DFT results

Calculations on a ScTaN2(11-20) slab (P63/mmc) (6.1 Å film) with DFT (PBEsol) yield a work function φ of 3.00 eV.
Calculations on a Mg4Sc5Ni(101) slab (P4/mmm) (12.6 Å film) with HSE06 hybrid DFT yield a work function φ of 3.38 eV.
Calculations on neutral interstitial Cu (Cu_i) in CuCo2Te4 (I41/amd) (28-atom cell) with HSE06 hybrid DFT yield a density of electronic states g(E) within roughly 0.4 eV on either side of the Fermi level of 0.212 states/eV per atom.
With r2SCAN meta-GGA, we obtain for Sr4ZnCdO6 (C2/m) a m_e* of 0.41 mₑ.
With DFT (PBEsol), we obtain for S substituting for P in Ti4CP2N (P-3m1) (1 in 8) an energy of substitution of -1.08 eV.
With r2SCAN meta-GGA, we obtain for the neutral Ag vacancy (V_Ag) in AgCu2Cl4 (P-42m) (28-atom cell) a mean radial displacement of the defect's first coordination shell (positive outward) of -0.079 angstrom and a maximum change in position of a host atom of 0.098 angstrom.
With DFT-LDA, we obtain for the (010) surface of Ga4N2PAs (Cm) (8.8 Å film) a theoretical E_g of 0.36 eV.
Calculations on a Sc2C(10-10) slab (P-3m1) (11.4 Å film) with r2SCAN meta-GGA yield a density of electronic states g(E) within roughly 0.2 eV on either side of the Fermi level of 0.920 states/eV per atom.
Calculations on the neutral Co vacancy (Vac_Co) (site 2 of 2) in VCo4Al5 (P4/mmm) (40-atom cell, from the pure elements) with MS-B86bl (remark: doubtful: it includes the strain energy of another functional's geometry) yield a formation energy of 1.58 eV.
With DFT (PBEsol), we obtain for SrS2O (Aea2) (remark: doubtful) a direction-averaged optical dielectric constant of 4.960 and a n_avg (long-wavelength limit, mean over directions) of 2.227.
Calculations on a Sc4SiSe3(100) slab (I4/mmm) (13.5 Å film) with DFT-LDA (remark: doubtful: it includes the strain energy of another functional's geometry) yield a γ_surf of 0.83 J m⁻².
With rev-vdW-DF2, we obtain for Au3AgSn3 (R-3) a theoretical E_g of 0.00 eV.
With DFT-LDA, we obtain for delta-AuSn a density of electronic states g(E) within roughly 0.4 eV on either side of the Fermi level of 0.326 states/eV per atom.
With r2SCAN meta-GGA, we obtain for Hg substituting for Zn (Hg_Zn) (8-fold site) in Sr2Ag4Zn3In (C222) (1 in 9) an energy of substitution of -0.27 eV.
With r²SCAN+rVV10, we obtain for a Mg3SSe2(010) slab (Cc) (6.2 Å film) an electron affinity χ of 2.89 eV.
With DFT-LDA, we obtain for InSbTe2S (Cm) a formation enthalpy of -0.28 eV per atom.
With DFT (PBEsol), we obtain for Mg substituting for In (Mg_In) in Ti2InN MAX phase (1 in 8) a density of electronic states g(E) within roughly 0.4 eV on either side of the Fermi level of 0.516 states/eV per atom.
With PET-OMat-S+D3(BJ) (machine-learned potential), we obtain for In6Ga2TeSe7 (Cm) an atomic volume of 28.9 Å^3/atom.
Calculations on Cu2AgInP2O8 (C2/m) with HSE06 hybrid DFT yield an average distance from Ag to its 2 nearest neighbors of 2.381 angstrom and an average distance from Cu to its 2 nearest neighbors of 2.068 angstrom.
Calculations on SrGe2IBr5 (Cm) with PET-MAD-S 1.6 (machine-learned potential) (remark: doubtful: it includes the strain energy of another functional's geometry) yield a formation enthalpy of -1.23 eV per atom.
Calculations on a Hf2AlC MAX phase(10-10) slab (11.2 Å film) with DFT (PBEsol) yield a work function φ of 3.90 eV.
With rev-vdW-DF2, we obtain for Sc3TeSe (P21/m) a density of electronic states g(E) within roughly 0.2 eV on either side of the Fermi level of 0.940 states/eV per atom.
Calculations on In substituting for Cu (In_Cu) in MgMnCu2S4 (I-42m) (1 in 8) with r2SCAN meta-GGA yield a density of electronic states g(E) within roughly 0.4 eV on either side of the Fermi level of 0.389 states/eV per atom, a spin polarization near E_F of 77.69 %, a total spin moment m_s of the cell of 14 Bohr magnetons and a largest on-site spin moment of 3.941 Bohr magnetons.
Calculations on the neutral Sn vacancy (V_Sn) in MgSc2SnN4 (Pmm2) (32-atom cell) with DFT-LDA (remark: doubtful: the moment doesn't fit the electron count, so bands are partly filled on this k-mesh) yield a total spin moment m_s of the cell of 3.47 Bohr magnetons and a largest on-site spin moment of 1.255 Bohr magnetons.
Calculations on W substituting for Si (W_Si) in orthorhombic BeSiN2 (1 in 16) with HISS yield a theoretical electronic gap between occupied and empty levels of 3.178 eV, a total spin moment m_s of the cell of 2 Bohr magnetons and a largest on-site spin moment of 0.974 Bohr magnetons.
Calculations on a Sc4Pt3Ga(11-20) slab (R-3m) (4.6 Å film) with HSE06 hybrid DFT yield a theoretical E_g of 0.00 eV.
With HSE06 hybrid DFT, we obtain for Al substituting for Co (Al_Co) in MgLa2CoC (P4/mmm) (1 in 6) an energy of substitution of -0.70 eV.
With HISS, we obtain for a SrPtPoO6(11-20) slab (P312) (8.1 Å film) a theoretical E_g of 1.62 eV.
With B1WC, we obtain for CuSiO3 (P21/m) (remark: not the ground state; doubtful) a theoretical largest E_g near the Fermi energy of 2.934 eV. Experimentally, CuSiO3 (dehydrated dioptase, R-3) has a band gap of 3.52 eV (powder, 300 K, UV-VIS reflectance).
With HSE06 hybrid DFT, we obtain for Cs4Sn2Br3ClI4 (C2/m) an atomic volume of 46.6 Å^3/atom.
Calculations on Ge15Si (P1) with GFN1-xTB (tight binding) yield a theoretical electronic gap between occupied and empty levels of 0.018 eV.
With rSCAN, we obtain for Ba4Mg4Pb3Ge (I4mm) (remark: doubtful: it includes the strain energy of another functional's geometry) an E_mix (ref. BaMgPb and BaMgGe, both P4/nmm) of 12.32 meV atom⁻¹.